DFT results

Crystal  Symmetry  System  Functional  Mean atomic volume [A^3/atom]  measured
Mn-Ni-Al compound MnNi2Al4  R-3m  -  SevenNet-0 (machine-learned potential)  13.4  -
NaPbHfNbO6  F-43m  -  SevenNet-l3i5+D3(BJ) (machine-learned potential)  13.4  -
SrGe2I6  C2/m  +1% biaxial strain in the (001) plane  rev-vdW-DF2  39.5  -
Nb-Pt-Ni compound Nb2PtNi  P21/m  -  PET-OMat-S (machine-learned potential)  15.6  -
Cd3Zn2Se3Te2  R3m  -  r2SCAN meta-GGA  23.3  -
InGaB4As6  Cm  -3% uniaxial strain along [001]  DFT (PBEsol)  16.6  -
BiSF  P63mc  -  r²SCAN+D3(BJ)  21.3  -
Mn2Co4AlSi (manganese cobalt aluminum silicide)  R-3m  -  r2SCAN meta-GGA  11.1  -
TiFeSi2  Fm-3m  -  r2SCAN meta-GGA  12.8  TiFeSi2 (Pbam): volume = 13.05 Å³/atom (diffraction)
Ni-Pt-Cu-Al compound NiPtCuAl3  Pmm2  -  r2SCAN meta-GGA  15.9  -
SnB2VO6  R-3  -2.4% uniaxial strain along [0001]  r2SCAN meta-GGA  10.7  -
Co-Cu-Ag compound Co6CuAg  Pmm2  at 5 GPa  EAM (force field)  11.7  -
PbB2O3F2  P31m  -  r²SCAN+rVV10  10.2  -
Y3Zn2Ga  P-3m1  +1.6% biaxial strain in the (0001) plane  DFT (PBEsol)  22.5  -
Ti-Ir-Ni compound Ti4IrNi3  R-3m  -  r2SCAN meta-GGA  13.7  -
PtPd2Ge4 (platinum palladium germanide)  R-3m  -  r²SCAN+rVV10  17.3  -
C10HgMn2O10  P-1  +3% biaxial strain in the (010) plane  r²SCAN+rVV10  15.3  unstrained C10HgMn2O10 (P-1): volume = 16.19 Å³/atom (diffraction)
CoPd5C2 (cobalt palladium carbide)  C2  -  HSE03  12.4  -
Ni-Ag-Al compound NiAgAl4  P3m1  -  DFT (PBEsol)  14.8  -
Ta-Co-Ni-Al compound TaCoNiAl5  Pmm2  -  DFT (PBEsol)  13.8  -
Cu2SbSn  Cmmm  -  DFT (PBEsol)  18.3  -
Ba3Ge2Si2  Immm  at 1.5 GPa  PET-OMat-S (machine-learned potential)  28.9  -
MnRuSi2 (manganese ruthenium silicide)  P21  -  MACE-MPA-0 (machine-learned potential)  12.5  -
PdCu2Si (palladium copper silicide)  Amm2  -  DFT (PBEsol)  12.6  -